[PET-MAD-S 1.6 (machine-learned potential)] NbCrN (P4/nmm), under biaxial strain of -1% in the (001) plane: average volume per atom = 11.0 Å3/atom; vs measured: unstrained NbCrN (P4/nmm): volume = 11.36 Å³/atom (diffraction)
[HSE03] Sr₂ZrTiO₆ (Fm3̄m): theoretical lowest direct bandgap = 3.730 eV
[MACE-MPA-0 (machine-learned potential)] TaTi2C3 (Immm): average volume per atom = 10.5 Å3/atom
[r2SCAN+rVV10] SnSeTe (P3m1), in the ZrSeTe lattice: electronic DOS in a window of about ±0.2 eV centered on the Fermi energy = 0.393 states/eV per atom, Fermi velocity averaged over the Fermi surface = 6.072 10⁵ m/s